r²SCAN gives wurtzite magnesium telluride (No. 186) a V/N of 34 Å^3/atom. When MgTe (P63mc) is measured, the volume is 33.00 Å³/atom (diffraction).
r²SCAN gives V2Mo3O14 (vanadium molybdenum oxide) (No. 11) a V/N of 14 Å^3/atom.
HSE06 predicts that Cu2BeZrTe4 (copper beryllium zirconium telluride) (No. 111) has a V/N of 27 Å^3/atom.
HSE06 gives La4O4TeS (P-3m1) a V/N of 21 Å^3/atom.
HSE06 gives Y7IrO12 (yttrium iridium oxide) (No. 148) a V/N of 14 Å^3/atom.
r²SCAN gives Ti4Cd4B7 (titanium cadmium boride) (No. 164) a V/N of 12 Å^3/atom.
HSEsol gives Mg16Cd7GeSe8S16 (Pm) a V/N of 24 Å^3/atom.
r²SCAN predicts that Rb2La2Ta2O9 (P4/mmm) has a V/N of 18 Å^3/atom.
HSEsol gives Ba23HgSb8(BO3)8 (No. 156) a V/N of 24 Å^3/atom.
r2SCAN+rVV10 predicts that CdIn39Bi39O (cadmium indium bismuth oxide) (No. 6) has a V/N of 30 Å^3/atom.
r²SCAN gives the Ti-Co-Al compound Ti2Co9Al (No. 123) a V/N of 12 Å^3/atom.
r²SCAN predicts that Li2ZrO3 (Cmmm) has a V/N of 11 Å^3/atom.
r²SCAN gives NbIr3 (Pm-3m) a V/N of 15 Å^3/atom. Experimentally, it has a volume of 14.72 Å³/atom (diffraction).
r²SCAN predicts that Ti9Pt7N2 (titanium platinum nitride) (No. 221) (NM calculation) has a V/N of 14 Å^3/atom.
r²SCAN predicts that La2Be31Si2 (lanthanum beryllium silicide) (No. 174) has a V/N of 10 Å^3/atom.
HSE06 gives zinc orthosilicate-III (No. 62) a V/N of 13 Å^3/atom. In the lab, Zn2SiO4 (R-3) shows a volume of 12.46 Å³/atom (diffraction).
r²SCAN predicts that Fe2AlB2 MAB phase has a V/N of 9 Å^3/atom. In experiments on Fe2AlB2 (Cmmm), the volume is 9.28 Å³/atom (diffraction).
r²SCAN predicts that Th5N6 (thorium nitride) (No. 63) has a V/N of 17 Å^3/atom.
r²SCAN predicts that Pb2HfO4 (lead hafnium oxide) (No. 135) has a V/N of 18 Å^3/atom.
r²SCAN gives orthorhombic NdCoO3 (Pnma) a V/N of 11 Å^3/atom. In experiments on NdCoO3 (Pm-3m), the volume is 10.72 Å³/atom (diffraction).
r²SCAN gives Ta2CuN (tantalum copper nitride) (No. 194) a V/N of 13 Å^3/atom.
r²SCAN predicts that CdZn3O4 (cadmium zinc oxide) (No. 186) has a V/N of 13 Å^3/atom.
r²SCAN gives the Mg-Pt compound MgPt2 (No. 227) a V/N of 17 Å^3/atom.
r²SCAN gives NaBeB3O6 (C2221) a V/N of 11 Å^3/atom. Measurements on NaBeB3O6 (Pna21) find a volume of 10.85 Å³/atom (293 K, diffraction).